Crystal	Symmetry	System	Functional	Remark	Result	expt.
Mg2SnGeN4	No. 82	-	PET-MAD-S 1.6 (machine-learned potential)	-	bulk modulus B 139 GPa	-
FeAl	Pm-3m	-	rSCAN	-	cell volume per atom 11.7 Å3/atom	volume 12.32 Å³/atom (diffraction)
In2GaAl3N6	P3m1	-	DFT (PBEsol)	-	formation energy from the elements -0.74 eV atom⁻¹	-
ReIr3	No. 194	-	TPSS	doubtful	electronic DOS in a window of about ±0.2 eV centered on the Fermi energy 0.816 states/eV per atom	-
BeZnGe2As4	I-42m	-	r2SCAN meta-GGA	-	a-axis lattice constant 5.537 angstrom; c lattice constant 10.99 angstrom; density ρ 5.120 g/cm^3; ⟨dNN⟩ 2.321 angstrom	-
MgZnHg4Se4Te2	No. 8	at 4 GPa	HISS	-	computed minimum direct energy gap 1.204 eV	-
Sr2BiCl2	No. 139	-	AM05	-	electronic DOS in a window of about ±0.2 eV centered on the Fermi energy 0.245 states/eV per atom	-
HfFe5S6	No. 162	-	optPBE-vdW	not the ground state	cell volume per atom 14.2 Å3/atom	-
KScTe2	P-3m1	-	r2SCAN meta-GGA	-	direction-averaged hole mass mh (harmonic mean) 0.311 m₀	-
BaGe2Si2	P-3m1	-	r2SCAN meta-GGA	-	bulk resistivity at room temperature 24.8 μΩ cm	-
MgScIrSi	F-43m	-	DFT (PBEsol)	-	formation energy from the elements -0.62 eV atom⁻¹	-
Nb3CrC4	No. 221	under biaxial strain of +2% in the (001) plane	AM05	-	cell volume per atom 11.0 Å3/atom	-
antiperovskite Ca3SnO	No. 221	under biaxial strain of -0.75% in the (111) plane	HSE06 hybrid DFT	without LO-TO splitting	highest optical phonon frequency at Γ 297 cm⁻¹	-
BiCuSeO	P4/nmm	+1.5% biaxial strain in the (001) plane	r2SCAN meta-GGA	-	elastic strain energy 3.464 meV per atom; average of the two in-plane principal stresses (tension taken as positive) 2.088 GPa	-
RhCuAl4	No. 166	-	DFT (PBEsol)	-	computed bandgap 0.00 eV	-
MgGa2SiSb4	No. 121	-	DFT (PBEsol)	-	Voigt–Reuss–Hill shear modulus 24.56 GPa; VRH-averaged elastic modulus E 63.13 GPa; elastic stiffness c11 73.07 GPa; elastic stiffness c12 36.94 GPa; elastic stiffness c13 38.04 GPa	-
AlGa3Sb2Bi2	No. 42	-	MS0	-	cell volume per atom 30.5 Å3/atom	-
NbWRuCu	No. 25	-	DFT-LDA	-	electronic DOS in a window of about ±0.2 eV centered on the Fermi energy 0.803 states/eV per atom; average vF 3.408 10⁵ m/s	-
LaY2NC2	No. 164	+2% biaxial strain in (0001), no Poisson relaxation	HSE06 hybrid DFT	-	lowest optical phonon frequency at Γ (imaginary shown as negative) 91.53 cm⁻¹	-
NaZn2GaO4	I-42m	+2% biaxial strain in the (110) plane, other dimensions held	DFT (PBEsol)	-	lowest optical phonon frequency at Γ (imaginary shown as negative) 136.1 cm⁻¹; direction-averaged optical dielectric constant 4.111; direction-averaged n(0) 2.027	-
Au2ZnSnS3Te	No. 8	-	PET-MAD-S 1.6 (machine-learned potential)	-	bulk modulus B 45 GPa	-
SrZnCdF6	No. 149	+2% biaxial strain in (0001), no Poisson relaxation	DFT (PBEsol)	without LO-TO splitting	highest optical phonon frequency at Γ 397 cm⁻¹	-
Sc3CoIn2	No. 123	+2.4% biaxial strain in (110), no Poisson relaxation	PBEsol+SOC	-	electronic DOS in a window of about ±0.2 eV centered on the Fermi energy 0.566 states/eV per atom; highest spin magnetic moment among all atomic sites 0.853 μ_B; largest orbital moment magnitude on any atom 0.042 μ_B	-
BaAs2	P21/m	on the lattice of CaAs2	r2SCAN meta-GGA	-	electronic DOS in a window of about ±0.2 eV centered on the Fermi energy 0.134 states/eV per atom	-